Simulation summary

When Si3N4 (Fd-3m) is measured, a = 7.734 Å (γ (cubic spinel), synchrotron radiation) and the density is 3.93 g/cm³ (γ, powder, X-ray density, X-ray diffraction). We ran DFT (PBEsol) on gamma-Si₃N₄ (Fd3̄m, cubic) and found that its a-axis length is 7.746 Å, its mass per unit volume is 4.009 g/cc, its average distance from each atom to its closest neighbor is 1.807 Å and its shortest interatomic distance involving Si is 1.777 Å.
When orthorhombic KBiSn₂O₆ (Amm2, orthorhombic) (uniaxial strain ε = -2% along [010]) is calculated with DFT (PBE), the a-axis length is 8.298 Å, the unit cell dimension b is 5.696 Å, the unit-cell edge length c is 5.962 Å, the mass per unit volume is 6.853 g/cc, the average distance from each atom to its closest neighbor is 2.148 Å and the minimum first-shell distance around K is 2.848 Å.
We ran r2SCAN meta-GGA on YAgGe (P-62m) (-1% uniaxial strain along [11-20]) and found that its a-axis length is 7.131 Å, its unit-cell edge length c is 4.222 Å, its mass per unit volume is 7.263 g/cc, its average distance from each atom to its closest neighbor is 2.793 Å, its minimum first-shell distance around Ge is 2.703 Å and its longest Ge–X distance (X = first-shell neighbor) is 3.011 Å.
When GeSc2TiO6 (R3) (-1% biaxial strain in the (0001) plane) is calculated with DFT-LDA, the a-axis length is 5.184 Å, the unit-cell edge length c is 14.53 Å, the mass per unit volume is 4.513 g/cc, the average distance from each atom to its closest neighbor is 1.972 Å, the minimum first-shell distance around O is 1.865 Å and the longest O–X distance (X = first-shell neighbor) is 2.180 Å.
We ran DFT (PBE) on a two-dimensional structure of MoReS₂Se₂ and found that its a-axis length is 3.189 Å, its unit cell dimension b is 5.651 Å, its average distance from each atom to its closest neighbor is 2.438 Å, its vertical distance between the top and bottom atoms is 3.424 Å, its minimum first-shell distance around Re is 2.372 Å and its longest Re–X distance (X = first-shell neighbor) is 2.550 Å.
When orthorhombic BeBrCl (Ima2, orthorhombic) (uniaxial strain ε = +1% along [001]) is calculated with r2SCAN+D3(BJ), the a-axis length is 5.355 Å, the unit cell dimension b is 5.381 Å, the unit-cell edge length c is 10.13 Å, the mass per unit volume is 2.829 g/cc, the average distance from each atom to its closest neighbor is 2.080 Å and the minimum first-shell distance around Cl is 2.025 Å.
When Cu2CdSnO4 (C2/m) (-0.75% biaxial strain in the (001) plane) is calculated with r2SCAN meta-GGA, the a-axis length is 11.70 Å, the unit cell dimension b is 3.234 Å, the unit-cell edge length c is 5.953 Å, the mass per unit volume is 6.306 g/cc, the average distance from each atom to its closest neighbor is 1.912 Å and the minimum first-shell distance around Sn is 2.040 Å.
When Co3NiSi8 (Cmmm) is calculated with DFT (PBE), the a-axis length is 7.584 Å, the unit cell dimension b is 10.75 Å, the unit-cell edge length c is 3.796 Å, the mass per unit volume is 4.939 g/cc, the average distance from each atom to its closest neighbor is 2.313 Å and the minimum first-shell distance around Co is 2.307 Å.
We ran DFT (PBEsol) on MgCdZn2O4 (P3m1) and found that its a-axis length is 3.316 Å, its unit-cell edge length c is 10.82 Å, its mass per unit volume is 5.343 g/cc, its average distance from each atom to its closest neighbor is 1.991 Å, its minimum first-shell distance around Mg is 1.974 Å and its longest Mg–X distance (X = first-shell neighbor) is 1.993 Å.
Experiment gives HfSi (Pnma) a = 6.889, b = 3.772, c = 5.223 Å (diffraction, on the paper's own axes). Experiment gives unstrained HfSi (FeB type, Pnma) a density of 10.27 g/cm³. When FeB-type HfSi (Pnma) (-2% biaxial strain in the (001) plane) is calculated with DFT (PBE), the a-axis length is 6.759 Å, the unit cell dimension b is 3.716 Å, the unit-cell edge length c is 5.303 Å, the mass per unit volume is 10.30 g/cc, the average distance from each atom to its closest neighbor is 2.555 Å and the minimum first-shell distance around Si is 2.439 Å.
When tetragonal Cd₄CCl₄ (I4/mmm, tetragonal) is calculated with r2SCAN meta-GGA, the a-axis length is 4.760 Å, the unit-cell edge length c is 15.43 Å, the mass per unit volume is 5.731 g/cc and the average distance from each atom to its closest neighbor is 2.586 Å.
We ran DFT (PBE) on tetragonal Sr₂TiSnO₆ (I4/m, tetragonal) and found that its a-axis length is 5.650 Å, its unit-cell edge length c is 8.105 Å, its mass per unit volume is 5.620 g/cc and its average distance from each atom to its closest neighbor is 2.117 Å.
Experimentally, Fe3C (Pnma) has a = 5.085, b = 6.737, c = 4.514 Å (40 K, diffraction, on the paper's own axes). Experimentally, unstrained Fe3C (cementite, Pnma) has a density of 7.66 g/cm³ (specific gravity, phase in cast iron). We ran DFT (PBEsol) on orthorhombic Fe₃C (Pnma, orthorhombic) (-2.4% biaxial strain parallel to (001)) and found that its a-axis length is 4.832 Å, its unit cell dimension b is 6.508 Å, its unit-cell edge length c is 4.496 Å, its mass per unit volume is 8.436 g/cc, its average distance from each atom to its closest neighbor is 1.944 Å and its minimum first-shell distance around Fe is 1.932 Å.
Experiment gives SnBi2Te4 (trigonal, R-3m) at ambient pressure a density of 7.49 g/cm³ (calculated from lattice parameters). We ran DFT (PBE) on tetragonal SnBi₂Te₄ (I4̄m2, tetragonal) (under 1 GPa) and found that its a-axis length is 6.273 Å, its unit-cell edge length c is 12.44 Å, its mass per unit volume is 7.102 g/cc, its average distance from each atom to its closest neighbor is 3.120 Å, its minimum first-shell distance around Bi is 3.115 Å and its longest Bi–X distance (X = first-shell neighbor) is 3.150 Å.
We ran r2SCAN meta-GGA on hexagonal CaAgGe (P6̄2m, hexagonal) (+1% biaxial strain parallel to (0001)) and found that its a-axis length is 7.149 Å, its unit-cell edge length c is 4.409 Å, its mass per unit volume is 5.630 g/cc, its average distance from each atom to its closest neighbor is 2.871 Å, its minimum first-shell distance around Ag is 2.776 Å and its longest Ag–X distance (X = first-shell neighbor) is 3.449 Å.
We ran DFT (PBEsol) on tetragonal NaYSi₂O₆ (P4/mmm, tetragonal) (under 4 GPa) and found that its a-axis length is 3.529 Å, its unit-cell edge length c is 7.142 Å, its mass per unit volume is 4.929 g/cc, its average distance from each atom to its closest neighbor is 1.900 Å and its average nearest-neighbor distance at the 6-coordinate Si site is 1.778 Å.